Calculated properties

- L12 TaCo<sub>3</sub>, -0.75% equibiaxial strain in (110): EAM (force field) volume 12.2 Å³ per atom; vs expt.: unstrained TaCo3 (Pm-3m): volume = 12.36 Å³/atom (diffraction)
- 1H-CaAlSi, +1.5% equibiaxial strain in (0001): MACE-MPA-0 (machine-learned potential) volume 22.8 Å³ per atom